Simulation summary

ZnWO4 (space group P2/c), (001) surface, 7.5 Å film by DFT (PBE) => mean nearest-neighbour distance 1.843 angstrom, vertical distance between the film's topmost and bottommost nuclei 7.095 angstrom, shortest interatomic distance 1.764 angstrom
Hg4SeS3 (space group P-43m) by DFT (LDA) => bulk elastic modulus 64 GPa
ordered Sn0.5Ge0.5Sb (space group I-42d, tetragonal), (110) face, 11.5 Å film by DFT (r2SCAN) => work function φ 4.2 eV
ZnSiN2 (space group R3m) by DFT (PBE) (remark: doubtful) => static εr 11
fluorite-type AuIn2, (111) face, 11.3 Å film by PBE+D3(BJ) => average DOS within approximately ±0.2 eV of the Fermi level 0.480 states/eV per atom
PdTa2N3Br3 (space group Cm), sheet, 1 layer by r²SCAN+rVV10 (remark: doubtful) => CBM depth below vacuum 5.3 eV
MnCoP (space group Pnma) by DFT (PBEsol) => cell length a 5.773 angstrom, cell parameter along the b axis 3.413 angstrom, c-axis lattice parameter 6.596 angstrom, theoretical density 7.403 g/cm^3, mean nearest-neighbour distance 2.230 angstrom, shortest interatomic distance 2.159 angstrom [experiment: a = 5.947, b = 3.504, c = 6.726 Å (diffraction, on the paper's own axes)]
platinum nickel silicide PtNiSi2 (space group Pmn21, orthorhombic) by DFT (r2SCAN) => E_f -0.6 eV/atom
InGaO3 (space group R-3), (0001) surface, 9.4 Å film by DFT (LDA) => calculated electronic band gap 1.8 eV [experiment: bulk InGaO3 (β-Ga2O3 type, C2/m): band gap = 3.3 eV (approximate)]
TaW, (010) film, about 9 Å thick ({110} on the underlying cubic axes), with Nb for the outermost Ta by PW91 => average DOS within approximately ±0.2 eV of the Fermi level 0.793 states/eV per atom
RhAsI (space group P3m1), sheet, 3 layers by DFT (PBE) (remark: doubtful) => work function φ 4.5 eV
Ge2SiN4 (space group Cc, monoclinic), neutral missing Si atom (V_Si), 28-atom cell by DFT (PBE) => mean outward relaxation of the nearest neighbours around the defect 0.133 angstrom, maximum displacement of a host atom from its unrelaxed position 0.245 angstrom
nickel diantimonide (NiSb2) (space group Pnnm, orthorhombic), (010) face, 12.7 Å film by DFT (PBE) => mean nearest-neighbour distance 2.527 angstrom, vertical distance between the film's topmost and bottommost nuclei 11.41 angstrom, shortest interatomic distance 2.488 angstrom
intermetallic TiAuAg2 (space group P4/mmm, tetragonal), (110) face, 7.1 Å film by DFT (PBE) (remark: doubtful: it includes the strain energy of another functional's geometry) => surface energy 1.1 J/m^2
intermetallic ReAl6 (space group Cmcm, orthorhombic), Sn atom occupying an Al lattice site (Sn_Al) (site 2 of 3), 1 in 24 by DFT (PBE) => average DOS within approximately ±0.4 eV of the Fermi level 0.265 states/eV per atom
cubic triniobium tin, neutral missing Sn atom (V_Sn), 32-atom cell, Sn-rich by DFT (LDA) (remark: doubtful: it includes the strain energy of another functional's geometry) => formation energy E_f 5.1 eV
MgZn4O5 (space group Cm), neutral O vacancy (site 3 of 5), 30-atom cell by PBE0@PBE => calculated maximum gap around the Fermi energy 3.883 eV, calculated E_gap (HOMO-LUMO) 3.883 eV [experiment: Zn0.8Mg0.2O (alloy, wurtzite, P63mc): optical gap = 3.75 eV (film, 300 K, nominal composition, Mg fraction 0.1725 by EDX, Tauc plot of absorption)]
Li2NbBiO6 (space group R-3) by DFT (PBEsol) => softest optical mode frequency at q = 0 (negative if unstable) 127.3 cm⁻¹
Mg8S7Se (space group P3m1), neutral Mg vacancy (site 4 of 8), 48-atom cell by DFT (PBE) => net spin magnetic moment per cell 1.974 μB, highest spin moment of any atom 0.271 μB
indium tungsten oxide In2WO6 (space group P42/mnm, tetragonal), (001) face, 19.3 Å film by WC => calculated electronic band gap 1.1 eV
tantalum tungsten silicide TaW2Si6 (space group C2/m, monoclinic), (100) face, 7.9 Å film by PET-OMat-S (machine-learned potential) => surface energy 2.1 J/m^2
ordered Sn0.5Ge0.25Si0.25 (space group R3m, rhombohedral), (11-20) face, 8.6 Å film, hydrogen-capped by PBE+D3 => CBM depth below vacuum 3.4 eV
GaAlO3 (space group Cm) by MACE-MPA-0 (machine-learned potential) => E_f -2.6 eV/atom
VMo3N4 (space group P-3m1), neutral N vacancy (next to 6 Mo), 32-atom cell by DFT (r2SCAN) => average DOS within approximately ±0.4 eV of the Fermi level 0.423 states/eV per atom
intermetallic Ag2Ni3Sn2 (space group C2/m, monoclinic) by DFT (PBEsol) => E_f 0.0 eV/atom
YCd4SbO4 (space group P4/mmm, tetragonal) by DFT (PBE) => cell length a 4.745 angstrom, c-axis lattice parameter 8.203 angstrom, theoretical density 6.513 g/cm^3, mean nearest-neighbour distance 2.341 angstrom, mean O–neighbor distance (4 nearest neighbors) 2.334 angstrom
CaBiS2F, 2D slab by r²SCAN+D3(BJ) => valence band maximum below the vacuum level 5.0 eV
scrutinyite (lead dioxide), neutral missing Pb atom (V_Pb), 24-atom cell, Pb-rich by SevenNet-l3i5 (machine-learned potential) => formation energy E_f 8.9 eV
dhcp silver, (0001) face, 7.0 Å film by DFT (PBEsol) (remark: doubtful: the k-mesh, or the interpolation on it, may be too coarse) => average DOS within approximately ±0.2 eV of the Fermi level 0.309 states/eV per atom
ordered MgScIn0.5Ga0.5C2 (space group I-42m, tetragonal) by DFT (PBEsol) => theoretical density 4.071 g/cm^3, mean nearest-neighbour distance 2.224 angstrom, cell length a 5.400 angstrom, c-axis lattice parameter 10.38 angstrom, mean In–neighbor distance (6 nearest neighbors) 2.500 angstrom, mean Ga–neighbor distance (6 nearest neighbors) 2.408 angstrom
bcc vanadium, neutral vanadium self-interstitial, 32-atom cell by DFT (PBEsol) => average DOS within approximately ±0.4 eV of the Fermi level 1.318 states/eV per atom
rhodium metal (Rh), neutral H interstitial (H_i), 27-atom cell, from the pure elements by PET-OMat-S (machine-learned potential) => formation energy E_f 0.2 eV